Calculated properties

BiIn in Pmmn, #59
functional: DFT-LDA
volume: 28 Å³/atom
experiment: BiIn (P4/nmm): volume = 29.88 Å³/atom (diffraction)

RhNiAl2 in P4/mmm, +2.4% uniaxial strain along [001]
functional: GGA-PBE
mean transverse strain: -0.901 %

AgCoRhNb in Pmmm, #47
functional: r2SCAN meta-GGA
longest distance from Ag to its first shell of neighbours: 2.853 Å

ordered Ta0.5Nb0.5P in Pc, #7, ordered, space group Pc, 75% unlike pairs
functional: PET-OMat-S (machine-learned potential)
energy relative to the Pc order with 38% unlike pairs: 0.914 meV/atom

ordered Ga0.5Al0.5Sb in P-4m2, #115
functional: RPBE
elastic constant C33: 71.24 GPa
elastic constant C44: 35.40 GPa

PtTe2 in P-3m1
functional: DFT-LDA
volume: 24 Å³/atom
experiment: volume = 24.43 Å³/atom (diffraction)

MoNb in Pm-3m, #221
functional: GGA-PBEsol
volume: 16 Å³/atom

TlSbZr2O6 in Amm2
functional: MACE-MPA-0 (machine-learned potential)
lowest optical phonon at the zone centre (negative if imaginary): -56.68 cm⁻¹

Cd6S3Se2Te in Cm, #8, -1% [001] uniaxial strain
functional: Stillinger-Weber (force field)
energy relative to the unstrained cell: 0.663 meV/atom
uniaxial stress, positive in tension: -0.784 GPa

Al7Cu3Co4 in P3m1, #156
functional: GGA-PBE
volume: 13 Å³/atom

Mg4As2Se in P-6m2
functional: MACE-MPA-0 (machine-learned potential)
elastic constant C11: 64.57 GPa
elastic constant C12: 48.27 GPa
elastic constant C13: 20.97 GPa
elastic constant C33: 73.26 GPa
elastic constant C44: -0.97 GPa

alpha-AuO2F6
functional: r2SCAN+D3(BJ)
volume: 13 Å³/atom
experiment: volume = 13.06 Å³/atom (diffraction)